Zn₂GaAl₃O₈ (R3̄m), N replacing O (next to 2 Al, 1 Ga and 1 Zn), sublattice concentration 1/16
functional: DFT (PBEsol)
substitution energy: 5.28 eV

ZrTaIr₂Si₂ (Pmn2₁), (100) slab, 3.9-Å-thick slab
functional: DFT (r2SCAN)
DOS near EF (about ±0.2 eV): 0.589 states/eV per atom

dhcp Pd, (0001) slab, 4.5-Å-thick slab
functional: DFT (PBEsol)
surface formation energy: 1.64 J m-2
experimental value: Pd (fcc, Fm-3m): mean surface energy 2.1 J/m²

BiSb₃SeTe₅ (Cm), (010) slab, 6.4-Å-thick slab
functional: DFT (PBE)
surface formation energy: 0.34 J m-2

Heusler MnRh₂Ge (Fm3̄m), (110) slab, 4.3-Å-thick slab
functional: DFT (r2SCAN)
remark: doubtful: it includes the strain energy of another functional's geometry
surface formation energy: 1.56 J m-2

chalcopyrite CdGeAs₂ (I4̄2d), (110) slab, 4.2-Å-thick slab
functional: HSE06+D3(BJ)
theoretical Eg^dir: 1.566 eV
experimental value: bulk CdGeAs2 (chalcopyrite, I-42d): band gap 0.54 eV

NbMo3S8 (P-6m2), neutral S interstitial, 36-atom cell, from the pure elements
functional: PBE+D3(BJ)
E_f: 1.75 eV

ordered Mg₀.₅Zn₀.₅O, (112̄0) surface slab, ~8 Å slab cut parallel to {110} of the cubic parent structure, with Sn occupying the outermost Zn sites
functional: PBE+D3(BJ)
VBM depth below vacuum: 5.03 eV

BP (R3̄m), Ge replacing P, 3.12% Ge doping
functional: DFT (PBE)
lattice constant a: 3.227 Å
lattice parameter c: 15.81 Å
average distance from the dopant site to its 4 nearest neighbors: 2.113 Å
relative variation of the volume per atom: 0.589 %

Hf5Zr2N7 (R-3m), C substituting for N (site 4 of 4), 4.76% C
functional: vdW-DF-C09
DOS near EF (about ±0.4 eV): 0.295 states/eV per atom

Ag₂Ga (P6̄2m), Cd replacing Ga (site 1 of 2), sublattice concentration 1/9
functional: DFT (LDA)
substitution energy: -0.11 eV

pyrite-type PdAs₂, (001) slab, 6.0-Å-thick slab
functional: DFT (r2SCAN)
electron affinity (EA): 4.82 eV

Cs2AgYCl6 (I4/mmm), Te substituting for Cl, 1 in 18
functional: DFT (PBE)
total spin moment ms of the cell: 1 μ_B
max. atomic spin moment ms: 0.896 μ_B

ordered Sc₀.₇₅In₀.₂₅N (C2/m), Al replacing In, sublattice concentration 1/6
functional: hybrid DFT (HSE06)
theoretical largest energy gap near the Fermi level: 1.826 eV
theoretical HOMO-LUMO gap: 1.826 eV

TaWS4 (P-3m1), neutral S vacancy (site 1 of 4), 36-atom cell
functional: vdW-DF-cx
DOS near EF (about ±0.4 eV): 0.282 states/eV per atom

fcc Au, (110) slab, 13.0-Å-thick slab
functional: EAM (force field)
surface formation energy: 0.98 J m-2
experimental value: Au (fcc, Fm-3m): mean surface energy 1.4 J/m² (solid surface tension)

SrCl₂, (010) surface slab, film thickness ~13 Å
functional: hybrid DFT (HSE06)
theoretical electronic band gap: 6.42 eV

ordered Ga₀.₂₅Al₀.₇₅N (P4̄3m)
functional: hybrid DFT (HSE06)
theoretical largest energy gap near the Fermi level: 4.641 eV
theoretical HOMO-LUMO gap: 4.641 eV
experimental value: Ga0.25Al0.75N (alloy, wurtzite, P63mc): band gap 5.25 eV (film, 300 K, deep-UV photoluminescence)

alpha-Bi₂Se₃, freestanding sheet, 3 layers thick
functional: rev-vdW-DF2
cleavage energy: 0.32 J m-2

PtTe (R-3m), neutral O interstitial, 28-atom cell, Pt-rich
functional: SCAN
remark: doubtful: it includes the strain energy of another functional's geometry
E_f: -0.44 eV

sodalite-type MgO, neutral H interstitial defect, 24-atom supercell, Mg-rich conditions
functional: DFT (PBE)
E_f: 2.17 eV

ordered Ge₁.₅Si₁.₅N₄ (Pm), neutral Si vacancy (site 3 of 3), 28-atom supercell
functional: DFT (PBE)
mean outward displacement of first-shell atoms from the defect site: 0.138 Å
maximum displacement of a host atom from its unrelaxed position: 0.270 Å

K₂Se₃ (Cc), Sb replacing Se (5-fold site), sublattice concentration 1/18
functional: DFT (PBEsol)
lattice constant a: 7.549 Å
lattice constant b: 10.44 Å
lattice parameter c: 7.535 Å
average distance from the dopant site to its 2 nearest neighbors: 2.587 Å
relative variation of the volume per atom: 1.693 %

ordered Ge₀.₇Si₀.₃ (Cm), As replacing Si (site 2 of 3), sublattice concentration 1/9
functional: DFT (LDA)
theoretical largest energy gap near the Fermi level: 0.261 eV
theoretical HOMO-LUMO gap: 0.000 eV

SnO₂ (P3₁21), (0001) slab, 12.5-Å-thick slab
functional: DFT (PBEsol)
electron affinity (EA): 5.76 eV
experimental value: SnO2 (P42/mnm): electron affinity 4.8 eV

lime (CaO), (001) slab, 11.9-Å-thick slab
functional: SevenNet-0 (machine-learned potential)
surface formation energy: 0.60 J m-2
experimental value: CaO (Fm-3m): mean surface energy 1.31 J/m² (298 K, surface enthalpy)

Hf2ZrS2Se4 (Cm)
functional: DFT (LDA)
remark: doubtful
average electron effective mass: 0.50 m₀

marcasite-type RuAs2 (Pnnm), Ir substituting for Ru, 1 in 8
functional: PW91
remark: doubtful: it includes the strain energy of another functional's geometry
substitution energy: 0.11 eV

MgGeN₂ (P3m1)
functional: DFT (PBEsol)
remark: without LO-TO splitting
highest optical phonon frequency at Γ: 832 1/cm

3R-MoS₂, freestanding sheet, 2 layers thick
functional: PBE+D3(BJ)
remark: doubtful
VBM depth below vacuum: 5.34 eV
experimental value: MoS2 (2H monolayer, P63/mmc): ionisation energy 6.02 eV (monolayer, UPS)

GdCo3Ni2 (P6/mmm)
functional: PET-OMat-S (machine-learned potential)
θD from the mean sound velocity: 352.3 K

B1 MgS
functional: HSE06@PBE
theoretical largest energy gap near the Fermi level: 3.886 eV
theoretical HOMO-LUMO gap: 3.886 eV